First-principles data

gittinsite (CaZrSi2O7) | rigid-ion Morse (force field) | volume 12.6 Å³/atom [experiment: volume = 12.38 Å³/atom (diffraction)]
SrCuF4 (I4/mcm) | SevenNet-0 (machine-learned potential) | volume 14.7 Å³/atom [experiment: volume = 14.16 Å³/atom (diffraction)]
SrPdP6 (C2/m) | SOGGA | volume 20.0 Å³/atom
C7H6N4O (P-1) | r2SCAN+D4 | volume 10.3 Å³/atom
MoCr5 (Cmmm) | mBEEF | volume 11.8 Å³/atom
Hf5Pd (Cmmm), ε_[100] = +1%, uniaxial | PET-OMAD-S (machine-learned potential) | volume 20.3 Å³/atom
Ag3Al5 (Cm), biaxially strained by +1% in the (001) plane | DFT (PBEsol) | volume 16.4 Å³/atom
Cd5S4Se (R3m), +0.5% biaxial strain in the (0001) plane | PET-OMAD-S (machine-learned potential) | volume 25.5 Å³/atom